Calculations on Ge substituting for As in Ta4C2SbAs [P-6m2] (1 in 4) with r²SCAN yield a substitution energy of 0.64 eV.

Calculations on a slab cut parallel to the (010) plane of NiCo2AgF8 (around 10 Å in thickness, indices relative to the ordered structure's axes) with HSE (remark: not the ground state) yield a largest local spin magnetic moment μ_spin of 3.033 Bohr magnetons.

With HSEsol, we obtain for NiCu3Te2Se2 [Cmm2, #35] an atomic volume of 22.0 A^3/atom.

Experimentally, undoped LaBr3 (P63/m) has a band gap of 5.9 eV. With HSE, we obtain for the Cl_Br defect in hexagonal LaBr3 (1 out of 18) a calculated largest energy gap near the Fermi level of 4.660 eV and a calculated highest occupied to lowest unoccupied eigenvalue gap of 4.660 eV.

Calculations on Be2LiNaAs2 (11-20) [P-3m1, #164] (7.6-Å-thick slab) with TASK yield an E_vac − E_VBM of 4.46 eV.

With r²SCAN, we obtain for YTiGe [I4/mmm] a magnetic moment per atom of 0.61 μB per atom.

Calculations on SnRh2YMgSi [C2/m, #12] with PET-OMat-S (machine-learned potential) yield a transverse sound velocity vt of the polycrystalline aggregate of 2.637 km/s and a θD^el of 330.6 K.

Calculations on the Ta_Zr defect in ZrAg2Rb2S2Se2 [C2, #5] (1 out of 4) with r2SCAN+SOC (remark: doubtful: it includes the strain energy of another functional's geometry) yield a substitution energy of 2.85 eV.

Calculations on the (010) surface of TiPtSi2 [Pmn21] (16.7 Å film) with HSE yield a calculated energy band gap of 0.00 eV.

Calculations on the neutral Vac_C defect (next to 2 Nb) in Nb2Y2C3 [P-1, #2] (35-atom supercell, referenced to the pure elements) with MACE-MPA-0 (machine-learned potential) yield a defect formation energy of 1.39 eV.

Calculations on Ni2CoTa (100) [I-4m2, #119] (3.6-Å-thick slab) with GGA-PBEsol yield a γ_surf of 3.01 J/m2.

With HLE17, we obtain for the Te_S defect (next to 2 Sn and 1 Ti) in a sheet of Sn3TiS2Se6 (x_Te = 25%) (remark: doubtful) a conduction band minimum below the vacuum level of 6.89 eV.

Calculations on Ga substituting for Zn (site 3 of 6) in MgZn6O7 [Cm] (1 in 18) with r²SCAN yield a lattice constant a of 14.05 Å, a b-axis length of 3.229 Å, a unit-cell parameter c of 7.897 Å, an average distance from the dopant site to its 4 nearest neighbors of 1.875 Å and a relative change in mean atomic volume of 0.563 %.

With r2SCAN+rVV10, we obtain for FeSc2C2 (010) [C2/m, #12] (9.2-Å-thick slab) a DOS within ~0.2 eV of EF of 0.451 states/eV per atom, a spin polarisation in the vicinity of the Fermi level of 3.37 % and a largest local spin magnetic moment μ_spin of 1.958 Bohr magnetons.

With optB88-vdW, we obtain for the neutral H_i defect in AgPd3Ba2Sb4 [P-4m2, #115] (supercell of 30 atoms) a DOS within ~0.4 eV of EF of 0.407 states/eV per atom.

Calculations on Bi2Mg6N (111) [Fm-3m, #225] (10.4-Å-thick slab) with GGA-PBEsol yield a DOS within ~0.2 eV of EF of 0.217 states/eV per atom.

With HSE03, we obtain for the (010) surface of Sc3Mn2PdGe3 [Amm2] (22.5 Å film) (remark: not the ground state) a magnetic moment per atom of 0.91 μB per atom.

With r²SCAN, we obtain for the (10-11) surface of Zr2N2Se [P63/mmc] (12.2 Å film) a conduction band minimum below the vacuum level of 4.39 eV.

Calculations on the Mn_Ag defect in hcp Ag [P63/mmc, #194] (1 out of 36) with MACE-MPA-0 (machine-learned potential) yield a substitution energy of 0.59 eV.

Calculations on WMo9Ge6 [C2] with vdW-DF-cx yield a DOS within ~0.4 eV of EF of 0.695 states/eV per atom.

Calculations on AuBaO2 [C2/m, #12] with GGA-PBEsol yield a calculated energy band gap of 1.15 eV.

With vdW-DF2, we obtain for Ag5Cu3 [R-3m] (remark: doubtful: it includes the strain energy of another functional's geometry) an E_form of 0.22 eV atom⁻¹.

With mBEEF, we obtain for the neutral Vac_Ir defect (next to 11 Ir and 1 Mn) in Ir8Mn [I4/mmm, #139] (27-atom simulation cell, Mn-rich chemical potentials) (remark: doubtful: it includes the strain energy of another functional's geometry) a defect formation energy of 2.30 eV.

With HSEsol, we obtain for La5Ca [P4/mmm, #123] a DOS within ~0.2 eV of EF of 1.238 states/eV per atom.

Calculations on the neutral Ag_Cu defect in Cu2AgAu4 [Pbam, #55] (28-atom supercell, referenced to the pure elements) with r²SCAN yield a defect formation energy of 0.18 eV.

As measured, PtCo (P4/mmm) has an ordered moment of 1.7 μB (for Co, on a powder). Calculations on fct PtCo with r2SCAN-L yield a DOS within ~0.4 eV of EF of 0.998 states/eV per atom, a spin polarisation in the vicinity of the Fermi level of -59.87 % and a largest local spin magnetic moment μ_spin of 1.931 Bohr magnetons.

Calculations on the Fe_Ti defect (site 2 of 2) in D024 Pd3Ti (1 out of 12) with r2SCAN+rVV10 yield a DOS within ~0.4 eV of EF of 0.315 states/eV per atom, a spin polarisation in the vicinity of the Fermi level of -14.76 %, a total spin moment ms of the cell of 4.501 Bohr magnetons and a largest local spin magnetic moment μ_spin of 3.621 Bohr magnetons.

Calculations on the neutral Vac_Ru defect in IrRuYSi2 [I-4m2, #119] (25-atom supercell, referenced to the pure elements) with GGA-PBEsol yield a defect formation energy of 2.17 eV.

Calculations on Fe substituting for Sn in Sn6SiO8 [I-4m2] (1 in 12) with rev-vdW-DF2+U yield a total spin moment ms of the cell of 4 Bohr magnetons and a largest local spin magnetic moment μ_spin of 3.746 Bohr magnetons.

Calculations on Se substituting for Te (site 2 of 3) in Zn2STe [Cm] (1 in 9) with r²SCAN yield a substitution energy of -0.79 eV.

Calculations on Ga8ZnRu3Sc3 [R3m, #160] (dopants on nearby sites) with PET-MAD-S 1.6 (machine-learned potential) yield an E(pair) − E(isolated defects) of 0.165 eV.

With LDA, we obtain for ordered In0.5Ga0.5Sn [P4/mmm, #123] (remark: doubtful: the k-mesh, or the interpolation on it, may be too coarse) a DOS within ~0.4 eV of EF of 0.390 states/eV per atom.